AM05 predicts that NaLi5Br2I4 (Cmmm, orthorhombic) has an average electron effective mass of 0.31 mₑ.
PET-MAD-S 1.6 (machine-learned potential) predicts that ordered PbS0.25Se0.5Te0.25 (P4/mmm, tetragonal) (+1% biaxial strain in the (001) plane, other dimensions held) has a lowest zone-centre optic mode frequency (negative when imaginary) of -79.64 cm^-1.
HISS predicts that Ba3In2As3P (C2, monoclinic) (at 1 GPa) has a mean atomic volume of 31 Å3/atom.
r2SCAN meta-GGA gives AgAu2TeSe3I (Cm, monoclinic) (-1.5% uniaxial strain along [001]) an a of 9.994 angstrom, a cell parameter along the b axis of 8.494 angstrom, a c of 5.549 angstrom, a mass density of 7.074 g cm⁻³, an average distance from each atom to its closest neighbor of 2.556 angstrom and a shortest Au–neighbor distance in the first coordination shell of 2.462 angstrom.
LDA+U predicts that NiC2N2S2 (P-1, triclinic) has a net magnetic moment μ of 0.0 μB per atom.
r2SCAN meta-GGA gives CdSnSiO5 (C2/c, monoclinic) (remark: doubtful) a hole effective mass (harmonic mean over directions) of 3.512 mₑ.
r2SCAN meta-GGA gives Ta2RhCo (P4/mmm) a (ρλ)_c of 9.099 10⁻¹⁶ Ω m².
HSE06 hybrid DFT gives Pt2P3N (P21, monoclinic) a formation energy per atom of -0.4 eV per atom.
DFT-LDA predicts that MgY2S3 (P-3m1) has a mean atomic volume of 19 Å3/atom.
PET-OMat-S (machine-learned potential) gives RuIn3 (P42/mnm, tetragonal) (+2.4% biaxial strain in the (110) plane) a mean atomic volume of 24 Å3/atom.
AM05 predicts that V2B3 (Cmcm, orthorhombic) has a near-Fermi-level density of states (DOS, window half-width ≈ 0.2 eV) of 0.395 states/eV per atom.
PET-MAD-S 1.6 (machine-learned potential) gives ordered Cd0.6Zn0.4S0.8Te0.2 (R3m, rhombohedral) (remark: without LO-TO splitting) an ω_max(Γ) of 328 cm^-1.
PET-MAD-S 1.6 (machine-learned potential) gives BaB2SiSe6 (P1) a Hill-averaged shear modulus G_H of 24.32 GPa, a Young's modulus (Voigt–Reuss–Hill average) of 60.36 GPa, a Hill-averaged Poisson ratio of 0.241, a longitudinal wave velocity of the polycrystalline aggregate of 3.846 km/s, a polycrystalline shear wave velocity of 2.246 km/s and a Debye characteristic temperature from elastic data of 261.7 K.
r2SCAN meta-GGA predicts that ordered SrS0.5Se0.5 (R3m, rhombohedral) has a mean atomic volume of 29 Å3/atom.
DFT (PBEsol) gives Cr2InB2 (Cmmm, orthorhombic) a mean atomic volume of 11 Å3/atom.
DFT (PBEsol) predicts that zinc-blende ZnS (F-43m) (-0.8% biaxial strain in the (110) plane) has a lowest zone-centre optic mode frequency (negative when imaginary) of 282.6 cm^-1, a directionally averaged lattice thermal conductivity κ_L at 300 K of 44.23 W/(m·K) and a Tr(κ_L)/3 at 300 K with zero isotopic mass variance of 51.75 W/(m·K). In experiments on unstrained ZnS (F-43m), the thermal conductivity is 27 W/(m K) (300 K).